Computed values

At the r2SCAN level, double perovskite La2MgTiO6 shows an atomic volume of 12.2 Å3/atom. When it is measured, the volume is 12.10 Å³/atom (diffraction).
According to r2SCAN, LiHfPd (space group P4/nmm) has a shear modulus G of 41 GPa and a Young's modulus E of 103 GPa.
At the r2SCAN level, YNi4P2 (space group P42/mnm) shows a magnetic moment per atom of 0.00 μ_B/atom.
According to r²SCANh, Al2O3 (space group Pbcn) has a formation energy of -3.24 eV per atom. In experiments on Al2O3 (corundum, R-3c), the formation enthalpy is -1675.7 kJ/mol (single crystal, 298.15 K, combustion calorimetry).
According to r²SCAN+rVV10, YGaTe3 (space group Cmc21) has a magnetic moment per atom of 0.00 μ_B/atom.
At the r2SCAN level, Sr5Si2N6 (space group C2/c) shows a bulk modulus K of 90 GPa.
According to HSE06, MgHgTe2 (space group I-42d) has a theoretical electronic band gap of 1.57 eV.
According to HSE06, zinc-blende BePo (space group F-43m) has a theoretical direct gap Eg^dir of 2.53 eV and a bandgap calculated with spin–orbit coupling (SOC) of 1.37 eV.
According to r2SCAN, layered LiNbO2 has a ρ_calc of 5.75 g/cm3, an E_hull (compound itself excluded from the hull) of -116 meV per atom and an atomization energy per atom of 6.03 eV per atom.
According to HSE06, SiSe (space group Cmc21) has a theoretical electronic band gap of 0.91 eV.
According to r²SCAN+U, quadruple perovskite GdCu3Fe4O12 has an atomic volume of 10.1 Å3/atom. Experimentally, it has a volume of 10.01 Å³/atom (100 K, diffraction).
According to r²SCAN+rVV10, the (01-12) surface of Li3YBi2 (space group P-3m1) has an E_surf of 0.67 J m-2.